formula & space group & system & theory & B0 [GPa] & experiment \\
\hline
GeSc4Te7 & P-3m1 & - & rev-vdW-DF2 & 33 & - \\
MoW2O6 & No. 156 & - & rVV10 & 110 & - \\
SnPbS2 & No. 123 & lattice parameters set to PbSnSe2 values & PBE & 33 & - \\
ScN & No. 194 & input structure in space group P-3m1 & MACE-MPA-0 (machine-learned potential) & 181 & ScN (Fm-3m): bulk modulus = 221 GPa (powder, synchrotron XRD in a diamond anvil cell to 53.9 GPa) \\